According to PBEsol, a (001)-oriented surface of K3SbS4 (No. 217) (11.5-Å-thick slab) has an ionization energy of 5.79 eV.
At the PBE+D3(BJ) level, a 2D form of ZrAsBr (No. 156) (1-layer) shows a mean distance to the nearest neighbour of 2.690 Å, a height between the outermost atoms of 3.282 Å and a lattice constant a of 3.779 Å.
At the PBEsol level, Fe substituting for Co in RhCo (Amm2) (under -1.2% of biaxial strain in the (10-10) plane, 1 in 16) shows a density of states within about 0.4 eV of the Fermi level of 1.255 states/eV per atom, a spin polarisation near the Fermi level of -0.86 %, a net spin moment of the cell of 36.66 μB and a largest spin moment on one atom of 2.679 μB.
According to PBE0@PBE, Al4ZnMgO8 (No. 216) has a computed widest gap near the Fermi level of 7.136 eV and a computed gap between filled and empty levels of 7.136 eV.
According to PET-OMat-S (machine-learned potential), mohite (SnCu2S3) has a volume of 20.4 Å³/atom. When SnCu2S3 (Cc) is measured, the volume is 20.06 Å³/atom (293 K, diffraction).
According to LDA, a sheet of Na2ReI6 (R-3) (2 layers) has an electron affinity of 5.50 eV.
At the r²SCAN+D3(BJ) level, a 2D form of 2H-WS2 (1-layer) shows an electron affinity of 3.93 eV. In experiments on WS2 (R3m), the electron affinity is 3.62 eV (film, 1 layer, inverse photoemission with UPS).
According to RPBE, neutral V_Sn (site 2 of 2) in Sn2Si7C (No. 1) (30-atom supercell, elemental reference states) (remark: doubtful: it includes the strain energy of another functional's geometry) has a formation energy of 0.45 eV.
At the PET-OMat-S+D3(BJ) (machine-learned potential) level, Al2GaAs2Sb (No. 156) shows a lowest optical phonon at the zone centre (negative if imaginary) of 46.64 cm⁻¹.
According to PBE, ordered AgCl0.6Br0.4 (No. 71) has a computed band gap of 0.76 eV.
According to PBE, a (111)-oriented surface of fluorite-type TiH2 (5.1-Å-thick slab) has a density of states within about 0.2 eV of the Fermi level of 0.692 states/eV per atom.
According to optB88-vdW, a 2D form of 1T-NbS2 (1-layer) has a work function of 5.53 eV.